When δ-WO3 is calculated with DFT-PBEsol, the volume is 13.7 Å³/atom. In the lab, WO3 (P-1) shows a volume of 13.19 Å³/atom (diffraction).